r²SCAN predicts that InAl(BO3)2 in R-3 has an energy of formation of -2.63 eV/atom.
r²SCANh predicts that NaErTi2O6 in Pmn21, orthorhombic has an energy of formation of -3.37 eV/atom.
r²SCAN predicts that half-Heusler MgAuSn in F-43m has an energy of formation of -0.47 eV/atom.
r²SCAN+rVV10 predicts that MgAl2SnAs4 in I-42m, tetragonal has an energy of formation of -0.49 eV/atom.
r²SCAN+rVV10 predicts that TlYS2 in R-3m, rhombohedral has an energy of formation of -1.74 eV/atom.
r²SCAN predicts that LuCuS2 in P63/mmc, hexagonal has an energy of formation of -1.47 eV/atom.
r²SCAN+U predicts that Ba2MnO3 in C2/c has an energy of formation of -2.60 eV/atom.
r²SCAN predicts that Li4MgHg3 in Immm, orthorhombic has an energy of formation of -0.32 eV/atom.
r²SCAN predicts that NaCuHfSe3 in Pnma, orthorhombic has an energy of formation of -1.23 eV/atom.
r²SCAN gives CuHg2AlS4 in I-4 an energy of formation of -0.59 eV/atom.
r²SCAN gives lead(IV) sulfide in Fd-3m, cubic an energy of formation of -0.07 eV/atom.
r²SCAN predicts that Heusler ScNi2In has an energy of formation of -0.46 eV/atom.
r²SCAN gives TiV2Mo3B4 in Amm2, orthorhombic an energy of formation of -0.71 eV/atom.
r²SCAN gives RuSbO4 in I41md, tetragonal an energy of formation of -1.35 eV/atom.
HSE06 gives M-YTaO4 in C2/c an energy of formation of -3.39 eV/atom. When it is measured, the formation enthalpy is -2067 kJ/mol (powder, 298 K, oxide melt solution calorimetry).
r²SCAN predicts that Ag2BeSnTe4 in I-42m, tetragonal has an energy of formation of -0.20 eV/atom.
r²SCAN gives tavorite lithium manganese hydroxyphosphate an energy of formation of -2.17 eV/atom.
r²SCAN gives TiBi2H in R3m, rhombohedral an energy of formation of -0.19 eV/atom.
HSE06 predicts that Li2ZrTeO6 in R3 has an energy of formation of -2.17 eV/atom.
rev-vdW-DF2 gives disulfur dinitride in P21/c, monoclinic an energy of formation of 0.65 eV/atom. Experimentally, it has a formation enthalpy of 460.2 kJ/mol for S4N4.
r²SCAN gives SrMo2O4(PO4)2 in P21/c, monoclinic an energy of formation of -2.44 eV/atom.
r²SCAN gives FeCo4Al in P3m1, trigonal an energy of formation of -0.23 eV/atom.
r²SCAN predicts that HfZrN2 in R-3m has an energy of formation of -1.94 eV/atom.
r²SCAN gives Au2O3 in Fdd2 an energy of formation of -0.14 eV/atom. As measured, it has a formation enthalpy of -13 kJ/mol (powder, differential scanning calorimetry of thermal decomposition).